Simulation summary

[DFT-PBE] SnPtTe4, 2D form: E_vac − E_VBM = 4.2 eV
[PBE+D3(BJ)] MoReS2Te2 [P-6m2], pressure: 1.5 GPa: atomic volume = 20 Å^3/atom
[DFT-PBEsol] tin nitride [P31c], -2.4% [1-100] uniaxial strain: atomic volume = 17 Å^3/atom
[SCAN] wurtzite InN [P63mc], +1.2% biaxial strain in the (0001) plane (remark: doubtful: so small a gap may close between the k-points): computed Eg = 0.0 eV; vs expt.: unstrained InN (P63mc): band gap 0.7 eV (photoluminescence)
[MACE-MPA-0 (machine-learned potential)] ScFe5 [P6/mmm]: enthalpy of formation = -0.1 eV/atom
[WC] Co3Pd [P-6m2] (remark: doubtful: it includes the strain energy of another functional's geometry): enthalpy of formation = 0.1 eV/atom
[DFT-PBEsol] HfVO4 [I-4m2], started as I-4m2: near-Fermi-level density of states (DOS, window half-width ≈ 0.2 eV) = 0.552 states/eV per atom, spin polarization around the Fermi energy = 94.27 %, largest local spin magnetic moment μ_spin = 0.995 μB
[PBEsol0] ordered Ga0.125Al0.875N [Pm]: computed Eg = 5.7 eV
[DFT-PBE] Hf5N5O2 [C2/m], (001)-plane biaxial strain: +0.8%: atomic volume = 12 Å^3/atom
[DFT (LDA)] PtNiCu2Al4 [Pmmm], (001)-plane biaxial strain: -2%: near-Fermi-level density of states (DOS, window half-width ≈ 0.2 eV) = 0.256 states/eV per atom
[MACE-MPA-0 (machine-learned potential)] Co3NiSi4 [R3], -4.5% uniaxial strain along [1-100], other dimensions held: ΔE vs. the undeformed cell = 30.04 meV/atom, axial stress under uniaxial loading (tensile positive) = -20.97 GPa
[PET-OMat-S (machine-learned potential)] baddeleyite-type hafnia: atomic volume = 12 Å^3/atom; vs expt.: volume 11.53 Å³/atom (diffraction)
[DFT-PBE] MgCuO2 [P-6m2]: density ρ = 4.434 g cm⁻³, average nearest-neighbour interatomic distance = 2.040 Å, lattice parameter a = 3.533 Å, lattice parameter c = 4.153 Å, average nearest-neighbor distance at the 4-coordinate Cu site = 2.049 Å
[DFT-r2SCAN] Sc3InN4 [C2/m], C2/m order with 46% unlike pairs: lattice parameter a = 11.16 Å, b-axis length = 6.423 Å, lattice parameter c = 5.581 Å, density ρ = 5.383 g cm⁻³, average nearest-neighbour interatomic distance = 2.251 Å, conventional unit cell angle β = 109.5 deg
[DFT-PBE] ordered ZrGe0.5Si0.5O4 [I-4], -2.4% [110] uniaxial strain: ΔE vs. the undeformed cell = 5.741 meV/atom, axial stress under uniaxial loading (tensile positive) = -7.152 GPa
[DFT-r2SCAN] Ga3Al3NAs5 [Pmm2] (remark: doubtful: it includes the strain energy of another functional's geometry): enthalpy of formation = -0.4 eV/atom
[DFT-PBEsol] ordered Sc0.25Ga0.25Al0.5N [Pm]: electron effective mass m* = 0.31 m₀
[DFT-PBE] TiNbAlC [P-3m1], +2.4% [1-100] uniaxial strain: ΔE vs. the undeformed cell = 6.746 meV/atom, axial stress under uniaxial loading (tensile positive) = 6.269 GPa
[DFT-PBEsol] TiTaCoAl3 [Amm2]: net magnetization = 0.1 μB/atom
[DFT-PBEsol] In6TeO12 [R-3]: electron effective mass m* = 0.17 m₀
[DFT-PBEsol] barium aluminum tantalate [Fm-3m]: atomic volume = 13 Å^3/atom
[GFN1-xTB (tight binding)] Ti5SiN8 [F-43m], (001)-plane biaxial strain: -1%: atomic volume = 9 Å^3/atom
[AM05] Cd3STe2 [Cm], pressure: 2 GPa: computed Eg = 0.3 eV
[DFT-PBE] ZrWS2Se2, 2D form: average nearest-neighbour interatomic distance = 2.510 Å, vertical height h between the lowest and highest atoms = 3.343 Å, lattice parameter a = 3.486 Å, b-axis length = 6.050 Å, average nearest-neighbor distance at the 6-coordinate W site = 2.521 Å
[DFT-PBE] KLaNb2O6 [P4/mmm]: near-Fermi-level density of states (DOS, window half-width ≈ 0.2 eV) = 0.297 states/eV per atom
[PBE+D3] LiAgClBr [P4/mmm]: bulk elastic modulus = 38 GPa
[DFT-PBEsol] GeSi3 [P3m1], at 2 GPa (remark: doubtful: the gap is so narrow that the bands may be inverted): hole effective mass (harmonic mean over directions) = 0.209 m₀
[DFT-PBE] zinc silicon nitride [P21/c], (001)-plane biaxial strain: -1.5%: atomic volume = 11 Å^3/atom
[DFT-r2SCAN] V2ZrSi2 [I4/mmm]: near-Fermi-level density of states (DOS, window half-width ≈ 0.2 eV) = 0.467 states/eV per atom
[DFT (LDA)] ordered Sn0.25Si0.75 [P3m1], -1.6% [11-20] uniaxial strain: mean lateral strain ε_lat = 0.349 %
[MACE-MPA-0 (machine-learned potential)] WMoO5 [Amm2], (100) biaxial strain, ε∥ = -1.5%, ε⊥ = 0: ΔE vs. the undeformed cell = 7.814 meV/atom, half-trace of the in-plane stress tensor (compression negative) = -6.068 GPa
[PET-OMat-S (machine-learned potential)] TaW2N3 [R32]: atomic volume = 11 Å^3/atom